First-principles data

theta-Al2O3 (at 6 GPa) was studied in DFT (PBEsol), where its atomic volume equals 9.2 Å3/atom. Measurements on Al2O3 (C2/m) at ambient pressure find a volume of 9.37 Å³/atom (diffraction).